HSE06 hybrid DFT gives Ag2CoSnS4 (I-4) a volume of 23.1 Å³ per atom.
HSE06 hybrid DFT predicts that Ti2PtSiGe (I4/m) has a calculated band gap of 0.00 eV.
HSE06 hybrid DFT gives Ni2Cu4Al (R3m) ((0001) biaxial strain, ε = -1.6%) a calculated band gap of 0.00 eV.
DFT (PBEsol) gives bismuth orthotantalate (I4_1/amd) a calculated band gap of 2.80 eV. When BiTaO4 (P-1) is measured, the band gap is 3.06 eV (powder, UV-vis diffuse reflectance).